## Ag5BiO5 [C2/m], biaxial ε_∥ = +1.6%, (001) plane
r²SCAN results
longest O–neighbour distance in the first coordination sphere: 2.463 angstrom
strain component in the direction normal to (001): -1.770 %

## KSnTe2 [I4/mcm]
HSE06 results
density of states N(E) averaged over approximately E_F ± 0.2 eV: 0.240 states/eV per atom

## Ru5Pt2Si2Ge2 [P3m1], 5 GPa
SCAN results
theoretical energy band gap: 0.00 eV

## TiFe5 [F-43m]
EAM (force field) results
bulk modulus K: 180 GPa

## COSe [R3m]
AFQMC results
cohesive energy: 4.633 eV atom⁻¹

## La6IrO12 [R-3]
mBEEF results
total magnetic moment per atom: 0.16 μB per atom

## HgO [P6_3mc]
LDA results
remark: doubtful
atomic volume: 16.3 A^3/atom
lab value: HgO (Imm2): volume 16.13 Å³/atom (diffraction)

## Sr2NbN3 [C2/c], biaxially strained by +2% in the (001) plane, cell otherwise fixed
PBEsol results
energy difference ΔE with respect to the unstrained lattice: 7.243 meV atom⁻¹
mean in-plane stress σ_∥ (positive = tensile): 3.343 GPa